First-principles data

* Rb (Im-3m): vdW-DF mean atomic volume 75.5 A^3/atom; vs experimental value: volume 88.70 Å³/atom (90 K, diffraction)